Calculated properties

With PET-OMAD-S (machine-learned potential), we obtain for SrPb₃Ge₂Se₈ (C2, No. 5) an average volume per atom of 27.5 Å³/atom. With HSE, we obtain for NiAuSn₈Sb₁₀ (Cmmm, No. 65) an average volume per atom of 27.0 Å³/atom. Calculations on Ca₂RuGa₃ (P6₃/mmc, No. 194) with PET-OMAD-S (machine-learned potential) yield an average volume per atom of 18.7 Å³/atom. With DFT-LDA, we obtain for BaSnO₂ (Pmmn, No. 59) an average volume per atom of 22.5 Å³/atom. With MEAM (force field), we obtain for Co6Cu (C2/m) an average volume per atom of 11.2 Å³/atom. Calculations on NbPtCu₃Ni (R3m, No. 160) with SevenNet-0 (machine-learned potential) yield an average volume per atom of 13.0 Å³/atom. With r²SCAN, we obtain for Ru₃Ag₂Cu₂ (P1̄, No. 2) an average volume per atom of 14.2 Å³/atom. Calculations on tricopper silicide (Pm3̄m, No. 221) with r²SCAN yield an average volume per atom of 11.6 Å³/atom. Calculations on TiNbSi₄ (C2/m, No. 12) with GGA-PBEsol yield an average volume per atom of 14.3 Å³/atom. With GGA-PBEsol, we obtain for Nb₆WMo₅ (Immm, No. 71) an average volume per atom of 16.3 Å³/atom. With GGA-PBEsol, we obtain for LuSc₃Nb₄Si₄ (I4mm, No. 107) an average volume per atom of 18.4 Å³/atom. With MACE-MPA-0 (machine-learned potential), we obtain for V₃MnRe₂Co₃Pt₃ (P1̄, No. 2) an average volume per atom of 13.3 Å³/atom. Calculations on Ta₂CoIrGe₂ (Cmm2, No. 35) with MACE-MPA-0 (machine-learned potential) yield an average volume per atom of 17.5 Å³/atom. With r²SCAN, we obtain for La2Sc2Sb2P (I4/mmm) an average volume per atom of 27.9 Å³/atom. With vdW-DF2, we obtain for Pb4Si4Ge5C3 (Imm2) (remark: doubtful: it relaxed to a cell whose proportions differ from the given one's by over 8%) an average volume per atom of 25.0 Å³/atom. Calculations on Na₂AgPO₄ (I4̄2m, No. 121) with SevenNet-0 (machine-learned potential) yield an average volume per atom of 14.3 Å³/atom. With r²SCAN, we obtain for Ti₃WSi₄ (Pmmm, No. 47) an average volume per atom of 14.4 Å³/atom. With MACE-MPA-0 (machine-learned potential), we obtain for CoPtCu₂ (P4mm, No. 99) an average volume per atom of 12.8 Å³/atom. With MACE-MPA-0 (machine-learned potential), we obtain for Sr₂UAg₂S₅ (C2/m, No. 12) an average volume per atom of 24.1 Å³/atom. With rSCAN, we obtain for rock-salt scandium(III) nitride an average volume per atom of 11.4 Å³/atom. As measured, it has a volume of 10.94 Å³/atom (diffraction). With GGA-PBEsol, we obtain for HfNbSn (I4/mmm, No. 139) an average volume per atom of 20.4 Å³/atom. Calculations on Pt₅LiAg₂ (Fmmm, No. 69) with r²SCAN yield an average volume per atom of 15.2 Å³/atom. Calculations on Zr₃VO (Cmcm, No. 63) with r²SCAN yield an average volume per atom of 17.3 Å³/atom. Calculations on CsRb₃Sn₄Bi₄ (Cm, No. 8) with r²SCAN yield an average volume per atom of 41.9 Å³/atom. With PET-OMat-S+D3(BJ) (machine-learned potential), we obtain for Al₄P₃As (P3m1, No. 156) an average volume per atom of 20.9 Å³/atom. With SCAN+rVV10, we obtain for CeO (Fm-3m) an average volume per atom of 15.0 Å³/atom. With r²SCAN, we obtain for BaMgBiH (P4/nmm, No. 129) an average volume per atom of 26.7 Å³/atom. With r²SCAN+SOC, we obtain for In₃Ga₂Sn₂ (C2/m, No. 12) an average volume per atom of 24.4 Å³/atom. With SevenNet-0 (machine-learned potential), we obtain for BaCuS₂ (P4/mmm, No. 123) an average volume per atom of 24.7 Å³/atom. With HSE, we obtain for Sr2ZnGe2OS6 (P-421m) an average volume per atom of 23.2 Å³/atom. In the lab, Sr2ZnGe2OS6 (P-421m) shows a volume of 22.92 Å³/atom (293 K, diffraction). Calculations on CaRhSi (P4/nmm, No. 129) with r²SCAN+SOC yield an average volume per atom of 19.5 Å³/atom. With r²SCAN, we obtain for Ga₅PAs₃Sb (Imm2, No. 44) an average volume per atom of 23.4 Å³/atom.